Relaxed structures from a DFT study of Fe on In's site in In2O3 (Ia-3); S6-symmetric In site

They can include metastable forms, forms that only their symmetry keeps from distorting, and reference structures, such as a clean host or a free molecule. Many lattices were held, and may come from another functional.

A supercell with the defect (1 Fe, 31 In and 48 O atoms, charge +1, net moment 4 μB), relaxed in r2SCAN:
80
Lattice="0 0 -10.1756 0 10.1756 0 10.1756 0 0" pbc="T T T"
In 7.656 2.179 -10.116
In 2.527 2.878 -10.139
O 8.914 8.954 -9.404
O 3.678 1.359 -9.222
O 6.526 3.754 -9.192
O 1.422 6.493 -9.21
O 1.236 9.4 -8.914
O 9.254 1.399 -8.83
O 0.962 3.708 -8.818
O 8.825 6.141 -8.765
O 6.062 6.549 -8.849
O 4.03 8.762 -8.835
O 6.436 0.96 -8.741
O 3.737 4.125 -8.744
In 5.093 2.563 -7.964
In 0.027 7.669 -8.012
In 2.873 0.035 -7.647
In 8.001 0.028 -7.637
In 2.203 5.108 -7.62
In 7.289 5.116 -7.63
In 0.007 2.551 -7.285
In 5.069 7.645 -7.302
O 1.351 0.963 -6.488
O 8.834 4.132 -6.524
O 3.746 6.067 -6.514
O 9.202 8.767 -6.505
O 6.44 9.211 -6.533
O 4.115 1.434 -6.436
O 6.066 3.67 -6.427
O 0.969 6.536 -6.444
O 8.766 1.353 -6.051
O 1.428 3.738 -6.05
O 6.503 6.44 -6.069
O 3.648 8.847 -6.073
In 0 0 -5.088
In 5.088 0 -5.088
In 2.552 2.202 -5.068
In 7.629 2.888 -5.089
In 0 5.088 -5.088
In 5.088 5.088 -5.088
In 2.547 7.288 -5.086
In 7.623 7.974 -5.108
O 6.528 1.329 -4.102
O 3.672 3.735 -4.106
O 8.748 6.438 -4.125
O 1.41 8.823 -4.125
O 0.974 1.409 -3.67
O 9.206 3.64 -3.731
O 6.43 4.109 -3.662
O 1.341 6.044 -3.651
O 4.109 6.506 -3.748
O 6.061 8.742 -3.74
O 8.824 9.213 -3.687
O 3.736 0.965 -3.642
In 5.106 2.531 -2.874
In 10.169 7.625 -2.89
In 7.972 5.068 -2.556
In 2.886 5.06 -2.545
In 2.175 10.148 -2.538
In 7.303 10.141 -2.529
In 10.148 2.506 -2.163
In 5.083 7.613 -2.212
O 1.351 4.035 -1.411
O 6.439 6.051 -1.432
O 9.214 6.468 -1.357
O 3.74 9.216 -1.435
O 8.939 0.777 -1.262
O 6.145 1.413 -1.34
O 4.114 3.627 -1.326
O 0.922 8.777 -1.346
O 8.754 3.683 -0.965
O 3.649 6.422 -0.983
O 6.498 8.817 -0.954
O 1.261 1.222 -0.771
In 2.519 7.997 -0.06
Fe 0 0.001 0.001
In 5.088 0 0
In 0 5.088 0
In 5.088 5.088 0
In 7.649 7.298 -0.037

A supercell with the defect (1 Fe, 63 In and 96 O atoms, charge +1, net moment 4 μB), relaxed in r2SCAN:
160
Lattice="-10.1756 -10.1756 0 -10.1756 0 -10.1756 0 -10.1756 -10.1756" pbc="T T T"
O -11.434 -11.393 -19.577
O -14.276 -13.817 -19.023
O -16.606 -16.237 -18.92
In -13.054 -15.241 -17.816
In -12.347 -10.146 -17.809
In -15.259 -12.713 -17.47
In -10.169 -7.633 -17.458
O -16.603 -14.288 -16.696
O -11.14 -11.583 -16.68
O -13.897 -11.141 -16.703
O -8.825 -9.22 -16.688
O -16.232 -18.92 -16.617
O -14.281 -16.683 -16.611
O -18.922 -16.614 -16.233
O -13.835 -13.915 -16.243
O -11.59 -8.827 -16.221
In -12.72 -17.465 -15.27
In -15.261 -15.264 -15.27
In -17.805 -13.065 -15.269
In -12.717 -12.376 -15.279
In -10.167 -10.173 -15.258
In -7.62 -7.973 -15.258
O -13.816 -19.02 -14.277
O -16.676 -16.611 -14.29
O -11.601 -13.921 -14.3
O -8.754 -11.524 -14.288
O -13.845 -8.833 -14.294
O -11.145 -16.713 -13.911
O -16.23 -13.839 -13.927
O -14.287 -11.602 -13.925
O -11.52 -11.155 -13.864
O -9.194 -8.748 -13.917
O -11.145 -6.513 -13.915
O -13.915 -16.238 -13.844
O -19.005 -14.291 -13.839
O -8.836 -14.308 -13.825
O -6.418 -9.206 -13.83
In -15.24 -17.814 -13.056
In -10.176 -12.728 -13.06
In -17.456 -15.27 -12.728
In -12.376 -15.278 -12.728
In -13.061 -10.177 -12.727
In -7.972 -10.174 -12.715
In -2.875 -10.209 -12.698
In -12.379 -5.093 -12.723
In -15.255 -12.729 -12.388
In -5.102 -12.73 -12.376
In -10.17 -7.626 -12.372
In -10.21 -17.851 -12.342
O -8.832 -16.328 -11.595
O -13.911 -14.303 -11.602
O -16.616 -11.136 -11.616
O -6.428 -11.145 -11.597
O -11.517 -9.207 -11.609
O -8.823 -6.047 -11.593
O -11.14 -13.879 -11.526
O -19.427 -11.572 -11.522
O -9.208 -11.604 -11.52
O -14.289 -8.754 -11.52
O -4.036 -8.757 -11.515
O -6.044 -6.528 -11.517
O -11.145 -3.668 -11.529
O -11.416 -19.572 -11.433
O -16.689 -13.917 -11.159
O -11.607 -16.677 -11.15
O -6.527 -13.932 -11.146
O -13.847 -11.528 -11.149
O -3.668 -11.526 -11.128
O -8.748 -8.826 -11.14
O -11.593 -6.425 -11.137
In -10.18 -15.285 -10.171
In -12.72 -13.071 -10.178
In -17.828 -12.352 -10.239
In -7.636 -12.377 -10.172
In -15.262 -10.179 -10.181
In -10.176 -10.176 -10.176
In -5.089 -10.172 -10.17
In -12.716 -7.974 -10.18
In -7.631 -7.28 -10.173
In -10.172 -5.067 -10.18
In -5.088 -5.088 -10.176
In -12.702 -2.87 -10.21
In -7.65 -17.481 -10.141
In -2.523 -7.999 -10.112
O -8.758 -13.926 -9.215
O -11.604 -11.525 -9.211
O -16.683 -8.825 -9.223
O -6.504 -8.824 -9.202
O -13.825 -6.42 -9.205
O -3.662 -6.435 -9.193
O -8.744 -3.675 -9.201
O -8.935 -0.78 -8.918
O -9.206 -16.684 -8.822
O -11.528 -14.304 -8.759
O -14.307 -13.823 -8.834
O -16.315 -11.594 -8.836
O -6.063 -11.597 -8.831
O -13.923 -9.207 -8.754
O -0.925 -8.779 -8.829
O -11.143 -8.748 -8.831
O -9.212 -6.472 -8.826
O -11.519 -4.023 -8.756
O -8.834 -11.144 -8.742
O -3.735 -9.215 -8.735
O -6.44 -6.048 -8.75
In -10.182 -12.725 -7.979
In -15.25 -7.622 -7.975
In -5.096 -7.622 -7.964
In -10.141 -2.5 -8.01
In -17.476 -10.143 -7.654
In -7.973 -15.258 -7.628
In -12.379 -10.177 -7.636
In -7.291 -10.174 -7.624
In -7.976 -5.073 -7.623
In -2.895 -5.082 -7.623
In -10.175 -7.623 -7.291
In -5.111 -2.537 -7.295
O -13.933 -11.146 -6.521
O -8.832 -9.197 -6.488
O -1.346 -6.06 -6.512
O -11.515 -6.043 -6.526
O -6.436 -4.113 -6.508
O -9.206 -13.839 -6.436
O -11.157 -11.604 -6.435
O -6.064 -8.749 -6.426
O -4.121 -6.512 -6.424
O -9.207 -3.639 -6.44
O -6.506 -11.518 -6.057
O -11.598 -8.827 -6.063
O -8.751 -6.431 -6.051
O -3.675 -3.74 -6.061
O -6.535 -1.331 -6.074
In -12.731 -12.378 -5.093
In -10.184 -10.178 -5.093
In -5.088 -10.176 -5.088
In -7.634 -7.975 -5.072
In -2.546 -7.286 -5.083
In -10.176 -5.088 -5.088
In -5.091 -5.087 -5.081
In 0 -5.088 -5.088
In -7.631 -2.886 -5.081
In -5.088 0 -5.088
O -8.761 -11.524 -4.13
O -6.516 -6.437 -4.108
O -1.43 -3.737 -4.118
O -11.527 -11.131 -3.663
O -9.211 -8.769 -3.671
O -3.749 -6.063 -3.655
O -6.071 -3.668 -3.74
O -4.119 -1.431 -3.734
O -6.454 -9.211 -3.648
In -10.183 -12.718 -2.894
In -5.093 -7.638 -2.881
In -8.005 -10.205 -2.542
In -7.297 -5.11 -2.536
O -3.745 -4.115 -1.431
O -6.076 -6.535 -1.329
O -8.918 -8.959 -0.775
In -5.088 -5.088 0
Fe 0 0 0

A supercell with the defect (1 Fe, 31 In and 48 O atoms, charge +1, net moment 4 μB), relaxed in HSE06:
80
Lattice="0 0 -10.1514 0 10.1514 0 10.1514 0 0" pbc="T T T"
In 7.638 2.174 -10.093
In 2.524 2.876 -10.112
O 8.89 8.928 -9.374
O 3.67 1.357 -9.198
O 6.51 3.744 -9.168
O 1.416 6.478 -9.186
O 1.234 9.37 -8.889
O 9.232 1.392 -8.81
O 0.962 3.7 -8.796
O 6.047 6.53 -8.827
O 4.019 8.745 -8.813
O 6.423 0.959 -8.721
O 3.728 4.115 -8.723
O 8.8 6.125 -8.747
In 0.021 7.646 -7.993
In 5.082 2.557 -7.946
In 2.871 0.038 -7.626
In 7.983 0.031 -7.616
In 2.197 5.096 -7.601
In 7.27 5.103 -7.612
In 0.008 2.544 -7.267
In 5.057 7.626 -7.283
O 1.35 0.962 -6.472
O 8.813 4.12 -6.508
O 3.735 6.054 -6.497
O 9.177 8.747 -6.49
O 6.425 9.187 -6.516
O 4.105 1.43 -6.421
O 6.053 3.662 -6.412
O 0.969 6.518 -6.43
O 6.487 6.425 -6.056
O 3.641 8.825 -6.059
O 8.747 1.352 -6.038
O 1.423 3.728 -6.037
In 0 0 -5.076
In 5.076 0 -5.076
In 2.547 2.196 -5.055
In 7.611 2.882 -5.077
In 0 5.076 -5.076
In 5.076 5.076 -5.076
In 2.54 7.269 -5.074
In 7.605 7.956 -5.096
O 6.511 1.327 -4.092
O 3.664 3.726 -4.095
O 8.729 6.424 -4.114
O 1.405 8.8 -4.113
O 0.974 1.405 -3.661
O 9.182 3.633 -3.722
O 6.416 4.097 -3.654
O 4.098 6.49 -3.739
O 6.047 8.722 -3.73
O 8.801 9.189 -3.679
O 3.727 0.964 -3.635
O 1.339 6.031 -3.643
In 5.094 2.525 -2.869
In 10.144 7.607 -2.885
In 7.955 5.056 -2.55
In 2.882 5.048 -2.54
In 2.169 10.121 -2.535
In 7.281 10.114 -2.525
In 10.13 2.506 -2.159
In 5.069 7.594 -2.205
O 1.351 4.026 -1.404
O 6.423 6.037 -1.429
O 9.19 6.451 -1.355
O 3.728 9.192 -1.43
O 8.918 0.782 -1.262
O 6.133 1.406 -1.339
O 4.105 3.621 -1.325
O 0.92 8.76 -1.341
O 8.736 3.673 -0.965
O 3.641 6.407 -0.983
O 6.481 8.794 -0.953
O 1.261 1.224 -0.777
In 2.514 7.978 -0.058
Fe 0 0 0
In 5.076 0 0
In 0 5.076 0
In 5.076 5.076 0
In 7.627 7.275 -0.039

A supercell with the defect (1 Fe, 31 In and 48 O atoms, charge +1, net moment 4 μB), relaxed in PBEsol:
80
Lattice="0 0 -10.1698 0 10.1698 0 10.1698 0 0" pbc="T T T"
In 7.65 2.178 -10.107
In 2.523 2.876 -10.132
O 8.921 8.965 -9.416
O 3.675 1.358 -9.216
O 6.519 3.753 -9.185
O 1.422 6.489 -9.205
O 1.23 9.399 -8.915
O 9.235 1.41 -8.815
O 0.962 3.708 -8.812
O 8.822 6.144 -8.761
O 6.062 6.544 -8.845
O 4.026 8.759 -8.833
O 6.426 0.959 -8.735
O 3.733 4.121 -8.741
In 5.088 2.563 -7.96
In 0.031 7.672 -8.013
In 2.87 0.034 -7.645
In 7.998 0.036 -7.631
In 2.2 5.105 -7.616
In 7.284 5.115 -7.627
In 0.003 2.553 -7.277
In 5.068 7.642 -7.297
O 1.349 0.966 -6.484
O 8.827 4.131 -6.516
O 3.745 6.064 -6.51
O 9.194 8.765 -6.508
O 6.438 9.207 -6.527
O 4.109 1.431 -6.433
O 6.064 3.67 -6.423
O 0.969 6.531 -6.443
O 6.497 6.438 -6.067
O 3.649 8.841 -6.074
O 8.762 1.353 -6.039
O 1.425 3.735 -6.048
In 0 0 -5.085
In 5.085 0 -5.085
In 2.551 2.198 -5.064
In 7.624 2.889 -5.083
In 0 5.085 -5.085
In 5.085 5.085 -5.085
In 2.546 7.281 -5.087
In 7.619 7.972 -5.106
O 6.521 1.328 -4.096
O 3.673 3.731 -4.103
O 8.745 6.435 -4.122
O 1.408 8.816 -4.131
O 0.976 1.404 -3.662
O 9.201 3.639 -3.726
O 6.425 4.105 -3.66
O 1.343 6.039 -3.654
O 4.106 6.5 -3.747
O 6.061 8.739 -3.737
O 8.821 9.204 -3.686
O 3.731 0.963 -3.642
In 5.102 2.528 -2.872
In 10.167 7.617 -2.893
In 7.97 5.065 -2.554
In 2.886 5.054 -2.543
In 2.172 10.133 -2.539
In 7.3 10.135 -2.525
In 10.138 2.498 -2.156
In 5.082 7.606 -2.21
O 1.348 4.026 -1.408
O 6.437 6.049 -1.429
O 9.207 6.461 -1.357
O 0.935 8.76 -1.355
O 3.744 9.211 -1.435
O 8.94 0.771 -1.255
O 6.144 1.411 -1.337
O 4.108 3.626 -1.325
O 8.748 3.68 -0.964
O 3.651 6.417 -0.985
O 6.495 8.812 -0.954
O 1.249 1.205 -0.754
In 2.519 7.992 -0.063
Fe 0 0 0
In 5.085 0 0
In 0 5.085 0
In 5.085 5.085 0
In 7.647 7.294 -0.038
